Calculated properties

At the GGA-PBE level, rhombohedral RhCo3Si4 [R3, #146] (+2.4% biaxial strain in the (0001) plane) shows a volume of 11.9 Å³/atom. According to PBEsol+D3(BJ), BaAlSiH [P3m1] (+3% biaxial strain in the (10-10) plane) has a volume of 20.5 Å³/atom. When unstrained PdSn (Pnma) is measured, the volume is 18.74 Å³/atom (diffraction). At the MACE-MPA-0 (machine-learned potential) level, PdSn [Pnma] (+0.5% biaxial strain in the (010) plane) shows a volume of 20.0 Å³/atom. At the GFN1-xTB (tight binding) level, orthorhombic ordered AlP0.5As0.25Sb0.25 [Pmm2, #25] shows a volume of 22.2 Å³/atom.